DFT results

* InZrHf2C (space group P4/mmm): SG4 density of states within about 0.2 eV of the Fermi level 0.486 states/eV per atom
* YO2 (space group C2/m): PBEsol volume 13 Å³ per atom [expt.: YO2 (P21/c): volume = 17.16 Å³/atom (diffraction)]